Simulation summary

With DFT-PBE, we obtain for trigonal TaSi3C3Sn in P3m1 (remark: doubtful: it includes the strain energy of another functional's geometry) an enthalpy of formation of 0.41 eV per atom. Calculations on an ultrathin sheet of plumbous iodide with HSE06@PBE yield an E_vac − E_CBM of 3.54 eV. Calculations on tetragonal In2SbBi in P4mm with vdW-DF2 yield a density of electronic states g(E) within roughly 0.2 eV on either side of the Fermi level of 0.278 states/eV per atom and an average v_F of 6.527 10⁵ m/s. In the lab, unstrained W (Im-3m) shows a band gap of 0 eV (a metal, no gap). Calculations on wolfram (ε_biax = +0.75% in the (110) plane) with DFT-PBE yield a calculated band gap of 0.00 eV. Calculations on monoclinic InGaAlN3 in Cc with DFT-PBE yield a length of lattice vector a of 9.932 Å, a length of lattice vector b of 5.719 Å, a cell parameter along the c axis of 5.329 Å, a calculated density of 5.563 g cm⁻³, an average nearest-neighbour interatomic distance of 1.961 Å and a conventional-cell β of 90.08 °. Measurements on unstrained Ru2Si3 (Pbcn) find a band gap of 1.1 eV (300 K). With PBE0@PBE, we obtain for orthorhombic diruthenium trisilicide ([001]–[100] shear strain: +5.4%) a calculated minimum vertical band gap of 1.697 eV. Calculations on trigonal ordered Ga0.5Al0.5N in P3m1 (12% unlike-species pairs, P3m1 ordering) with DFT-PBEsol yield a volume per atom of 10.9 Å³ per atom. Calculations on LaYO3 in P3m1 (at 5 GPa) with PET-MAD-S 1.6 (machine-learned potential) yield a volume per atom of 14.4 Å³ per atom. Calculations on orthorhombic Pr3CrB5C2 in Cmcm with DFT-PBE yield an enthalpy of formation of -0.21 eV per atom. With SevenNet-0 (machine-learned potential), we obtain for tetragonal ThIr2Si2 in P4/nmm (ε_biax = +1.5% in the (001) plane) a lowest ω_opt(Γ) (< 0 if imaginary) of 41.58 cm⁻¹. With EAM (force field), we obtain for Pt2Cu3Al5 in P4/mmm (-0.75% biaxial strain in the (001) plane) (remark: doubtful: it relaxed to a cell whose proportions differ from the given one's by over 8%) a strain energy of 0.536 meV atom⁻¹ and a mean in-plane stress σ_∥ (positive = tensile) of -0.744 GPa. Calculations on anatase-type zirconium(IV) oxide with DFT-r2SCAN (remark: doubtful: it includes the strain energy of another functional's geometry) yield an E − E_fluorite of -8.34 meV atom⁻¹.